DFT results

PtTiSi<sub>2</sub> [No. 11], (001) in-plane biaxial strain of +2.25% by PBEsol -> density of states within about 0.2 eV of the Fermi level 0.358 states/eV per atom, energy relative to the unstrained cell 10.66 meV/atom, mean in-plane stress, positive in tension 4.930 GPa
GaInTe<sub>3</sub> [No. 194] by PBE -> calculated band gap 0.00 eV
CoFe<sub>3</sub>Li<sub>4</sub>O<sub>8</sub> [No. 166], uniaxial [0001] strain of +1% by PBEsol -> volume 8.7 Å³ per atom
rutile tin dioxide by MACE-MPA-0+D3(BJ) (machine-learned potential) -> shear modulus (Hill average) 85.54 GPa, Young's modulus (Hill average) 222.1 GPa, elastic constant C11 228.0 GPa, elastic constant C12 152.6 GPa, elastic constant C13 137.5 GPa, elastic constant C33 365.3 GPa; vs expt.: shear modulus 98 GPa (polycrystal, 293 K), Young's modulus 263 GPa (298 K), C11 261.7 GPa (single crystal), C12 177.2 GPa (single crystal), C13 156 GPa (single crystal, ultrasonic pulse superposition), C33 449 GPa (single crystal, ultrasonic pulse superposition)
Zr<sub>2</sub>SnSrO<sub>6</sub> [No. 123] by PBEsol -> density 5.723 g/cm³, mean distance to the nearest neighbour 2.231 Å, lattice constant a 4.127 Å, lattice constant c 8.260 Å, mean distance from the Sr site to its 12 nearest neighbours 2.896 Å
HfZrCo6B [P4mm] by PBE -> volume 12.1 Å³ per atom
GaAlB<sub>2</sub>N<sub>4</sub> [No. 111] by PBEsol -> static dielectric constant 10.4
MnNa<sub>3</sub>CPO<sub>7</sub> [No. 11], uniaxial [010] strain of +1.6% by LDA -> magnetic moment 0.38 μB per atom
tin carbide [No. 160] by PBEsol -> density 6.813 g/cm³, mean distance to the nearest neighbour 2.178 Å, lattice constant a 3.557 Å, lattice constant c 95.94 Å, mean distance from the Sn site to its 4 nearest neighbours 2.179 Å
Ni3Ag3Sn2 [P4mm] by MACE-MPA-0 (machine-learned potential) -> bulk modulus 88 GPa
GaInCu<sub>2</sub>O<sub>4</sub> [No. 164] by LDA -> shear modulus (Hill average) 45.06 GPa, Young's modulus (Hill average) 123.3 GPa, elastic constant C11 199.8 GPa, elastic constant C12 92.10 GPa, elastic constant C13 122.8 GPa
fcc molybdenum by PBEsol -> mean distance to the nearest neighbour 2.802 Å, lattice constant a 3.963 Å, mean distance from the Mo site to its 12 nearest neighbours 2.802 Å
Ti<sub>2</sub>ScHfSi<sub>4</sub> [No. 6] by PET-OMAD-S (machine-learned potential) -> shear modulus (Hill average) 86.36 GPa, Young's modulus (Hill average) 213.2 GPa
AlInSb<sub>2</sub> [No. 115], uniaxial [100] strain of -1% by PBE+D3(BJ) (remark: without LO-TO splitting) -> highest zone-center phonon 315 cm⁻¹
SnGeSi2O8 [Cmm2], -1% biaxial strain in the (001) plane by r²SCAN -> volume 9.1 Å³ per atom
HfGeTi2O8 [Pmm2], -1% biaxial strain in the (001) plane by r²SCAN+rVV10 -> lattice constant a 3.065 Å, lattice constant b 3.646 Å, density 6.064 g/cm³, mean distance to the nearest neighbour 1.878 Å, shortest distance from Ti to its first shell of neighbours 1.820 Å, longest distance from Ti to its first shell of neighbours 1.943 Å